When Ag2SbInSe4 (space group Ama2) is calculated with MACE-MPA-0 (machine-learned potential), the formation energy is -0.23 eV atom⁻¹. We ran r2SCAN on CSi5 (space group C222) and found that its average volume per atom is 16.3 Å^3/atom. When AlBiS (space group Pnma) is calculated with mBEEF, the 589 nm refractive index is 2.783, the extinction coefficient at 589 nm is 0.949, the 193 nm refractive index is 1.619 and the extinction coefficient at 193 nm is 1.708. When CsNa2VSe4 (space group I-42m) is calculated with HSE06, the average volume per atom is 32.2 Å^3/atom. When Co2Pt2PdNi (space group P4mm) ((001) plane strained biaxially by +0.75%) is calculated with PBEsol+DMFT, the largest local d moment surviving at long times in the paramagnet is 1.610 μ_B, the highest instantaneous on-site magnetic moment of the d electrons is 1.902 μ_B and the quasiparticle mass enhancement 1/Z is 3.398. We ran SOGGA on MnNi3S4 (space group P-43m) (at the lattice parameters of ZnNi3S4) and found that its calculated VBM–CBM gap is 0.00 eV. When V3C2 (space group Cmcm) is calculated with SevenNet-0 (machine-learned potential), the formation energy is -0.58 eV atom⁻¹. We ran r2SCAN on ScB2YN4 (space group Pmm2) and found that its electron band mass is 0.55 m_0. Experimentally, BiFeO3 (perovskite) has a saturation moment per atom of 0.01 μB (in a saturating field, 5 K, weak ferromagnetism of canted antiferromagnet, epitaxial film, SQUID magnetometry). When rhombohedral BiFeO3 (space group R3c) (-2% biaxial strain in the (11-20) plane) is calculated with HISS, the net magnetization is 0.00 μ_B/atom. When TlCdF3 (space group Pm-3m) is calculated with r2SCAN, the calculated minimum direct band gap is 4.689 eV. When ordered W0.0625Mo0.9375 (space group Pm-3m) is calculated with MS-PBEl, the electronic density of states near the Fermi level (within about 0.4 eV) is 0.628 states/eV per atom. When Be3ZnS3Te (space group Pm) is calculated with r2SCAN, the mean radius of the first coordination shell around the beryllium site is 2.201 Å. When ScV2B6 (space group P6/mmm) is calculated with r2SCAN, the C33 is 439.7 GPa, the C44 is 242.9 GPa, the Poisson's ratio (Voigt–Reuss–Hill average) is 0.132, the longitudinal acoustic velocity (polycrystalline average) is 11.24 km/s, the isotropic aggregate V_S is 7.314 km/s and the Debye characteristic temperature from elastic data is 1174 K. We ran HSE06+D3 on thiourea (CH4N2S) phase VI (space group Pnma) (under an applied pressure of 2 GPa) and found that its calculated minimum direct band gap is 4.427 eV and its hole eff. mass (directional harmonic avg.) is 1.712 m_0. When WTaTe4 (space group Cmm2) (at the lattice parameters of WTiTe4) is calculated with r2SCAN+rVV10, the electronic density of states near the Fermi level (within about 0.2 eV) is 0.495 states/eV per atom. We ran r2SCAN on Al2SSe2 (space group I4_1md) ([110] axis strained uniaxially by -1.2%) and found that its average volume per atom is 27.2 Å^3/atom. We ran HSE06+BSE on C4H9NO2Se (space group P-1) and found that its ground-state direct-exciton binding energy is 2.013 eV, its photon energy of the first optically allowed exciton resonance is 4.264 eV and its refractive index at λ = 589 nm from the Bethe–Salpeter equation is 1.829. We ran r2SCAN on CsBiS2 (space group R3m) (at the lattice parameters of RbBiS2) and found that its C33 is 93.22 GPa, its C44 is 30.64 GPa, its Poisson's ratio (Voigt–Reuss–Hill average) is 0.304, its longitudinal acoustic velocity (polycrystalline average) is 3.841 km/s, its isotropic aggregate V_S is 2.038 km/s and its Debye characteristic temperature from elastic data is 220.7 K. We ran vdW-DF on FeIrO4 (space group I4_1md) (remark: doubtful: it includes the strain energy of another functional's geometry) and found that its formation energy is -1.17 eV atom⁻¹. When NaCd2InS4 (space group Cm) (on the lattice of AgCd2InS4) is calculated with PBEsol, the strong-absorption edge at α = 10 × 10⁴ cm⁻¹ is 2.843 eV, the reflectivity R(λ = 589 nm) is 20.15 %, the 589 nm refractive index is 2.613, the extinction coefficient at 589 nm is 0.191, the 193 nm refractive index is 2.169 and the extinction coefficient at 193 nm is 1.639. When MgZnPbCrO6 (space group R3) is calculated with r2SCAN (remark: doubtful), the hole eff. mass (directional harmonic avg.) is 1.236 m_0. When ScGa2Al4P7 (space group Imm2) is calculated with r2SCAN, the electron band mass is 2.55 m_0. When GaAl6P4As3 (space group R3m) is calculated with PBEsol0, the calculated VBM–CBM gap is 2.67 eV. As measured, VN (Fm-3m) at ambient pressure has a volume of 8.79 Å³/atom (diffraction). We ran r2SCAN-L on rock-salt VN (under an applied pressure of 8 GPa) and found that its average volume per atom is 8.5 Å^3/atom. When Fe2SnSi (space group P4/mmm) is calculated with MACE-MPA-0 (machine-learned potential), the formation energy is 0.00 eV atom⁻¹. When PdCo2Sn4 (space group C2/m) ((100) plane strained biaxially by -0.8%) is calculated with r2SCAN, the distance from tin to the furthest atom in its first coordination sphere is 3.242 Å and the out-of-plane strain ε_⊥ for the (100) orientation is 0.738 %. When InGaAlTe4 (space group P-4) (P-4 order with 67% unlike pairs) is calculated with PBEsol, the formation energy is -0.24 eV atom⁻¹. We ran PBEsol on Mg6Ni2Ag (space group P-3m1) and found that its electronic density of states near the Fermi level (within about 0.2 eV) is 0.459 states/eV per atom. We ran vdW-DF-C09 on InMgTiCl6 (space group P312) and found that its net magnetization is 0.11 μ_B/atom. When Pd8Sn3Pb (space group Pm) (-3% axial strain along [100] at fixed cross-section) is calculated with r2SCAN, the calculated VBM–CBM gap is 0.00 eV. We ran PBEsol on Pb2CdSnTe4 (space group F222) (remark: doubtful: it relaxed to a cell whose proportions differ from the given one's by over 8%) and found that its electronic density of states near the Fermi level (within about 0.4 eV) is 0.099 states/eV per atom and its relative energy vs. I4/mmm ordering is -8.857 meV/atom. We ran TASK on KMg4PAs2 (space group P4/mmm) (under an applied pressure of 3 GPa) (remark: doubtful) and found that its hole eff. mass (directional harmonic avg.) is 0.629 m_0.